Computed values

Pb4B2O10S [P21/c, #14] / rVV10 / cell volume per atom: 15 A^3/atom [observed: volume = 14.55 Å³/atom (294 K, diffraction)]
monoclinic zinc diarsenide / r2SCANh / cell volume per atom: 23 A^3/atom [observed: volume = 23.29 Å³/atom (diffraction)]
Li2ZnGe [F-43m] / HSE06+D3 / cell volume per atom: 13 A^3/atom [observed: volume = 14.28 Å³/atom (diffraction)]
RbCaF3 [Pm-3m] / revTPSS / cell volume per atom: 18 A^3/atom [observed: volume = 17.56 Å³/atom (diffraction)]
TbIG (terbium iron garnet) / DFT-r2SCAN / cell volume per atom: 12 A^3/atom [observed: volume = 12.02 Å³/atom (diffraction)]
CdI2-type cobalt(II) bromide / MACE-MPA-0 (a learned potential that was trained on PBE), at its own relaxed structure and not DFT's / cell volume per atom: 26 A^3/atom
MnGa4 [Im-3m] / LAK / cell volume per atom: 19 A^3/atom
Fe2Ca3Si3O12 [Ia-3d, #230] / vdW-DF2 / cell volume per atom: 12 A^3/atom [observed: volume = 10.97 Å³/atom (293 K, diffraction)]
Ca(OH)2 [P-3m1] / BLYP / cell volume per atom: 12 A^3/atom [observed: volume = 10.96 Å³/atom (diffraction)]
monoclinic sodium nickel oxide / RPBE / cell volume per atom: 11 A^3/atom [observed: volume = 9.98 Å³/atom (diffraction)]
gold(III) chloride [P21/c, #14] / DFT-r2SCAN / cell volume per atom: 28 A^3/atom [observed: volume = 26.81 Å³/atom (diffraction)]
W2YbLiO8 [P2/c, #13] / DFT (LDA) / cell volume per atom: 11 A^3/atom [observed: volume = 11.82 Å³/atom (diffraction)]
alpha-nickel(II) sulfide [P63/mmc, #194] / DFT-r2SCAN / cell volume per atom: 14 A^3/atom [observed: volume = 13.71 Å³/atom (300 K, diffraction)]
geikielite (magnesium titanate) [R-3, #148] / DFT-PBE / cell volume per atom: 11 A^3/atom [observed: volume = 10.25 Å³/atom (diffraction)]
AuCu3-type In3Yb / r2SCAN+rVV10 / cell volume per atom: 24 A^3/atom [observed: volume = 24.51 Å³/atom (diffraction)]
GdIr2 [Fd-3m] / PBE0 / cell volume per atom: 18 A^3/atom [observed: volume = 17.93 Å³/atom (diffraction)]
C15 Zn2Hf [Fd-3m, #227] / DFT (LDA) / cell volume per atom: 15 A^3/atom [observed: volume = 16.34 Å³/atom (diffraction)]
D022 tantalum trialuminide / DFT (LDA) / cell volume per atom: 15 A^3/atom [observed: volume = 15.75 Å³/atom (293 K, diffraction)]
SnPtHf [F-43m, #216] / DFT-r2SCAN / cell volume per atom: 21 A^3/atom [observed: volume = 20.94 Å³/atom (diffraction)]
fluorite-type Ga2Au / r2SCAN, at 300 K with vibrations / cell volume per atom: 19 A^3/atom [observed: volume = 18.57 Å³/atom (diffraction)]
SnGa4S7 [Pc, #7] / revPBE / cell volume per atom: 26 A^3/atom [observed: volume = 22.91 Å³/atom (293 K, diffraction)]
Ru2MnGe [Fm-3m] / revTPSS / cell volume per atom: 13 A^3/atom
orthorhombic strontium hydride / RPBE / cell volume per atom: 16 A^3/atom [observed: volume = 14.93 Å³/atom (293 K, diffraction)]
MgEu9B20O41S2 [P63/m, #176] / r2SCAN+D4 / cell volume per atom: 10 A^3/atom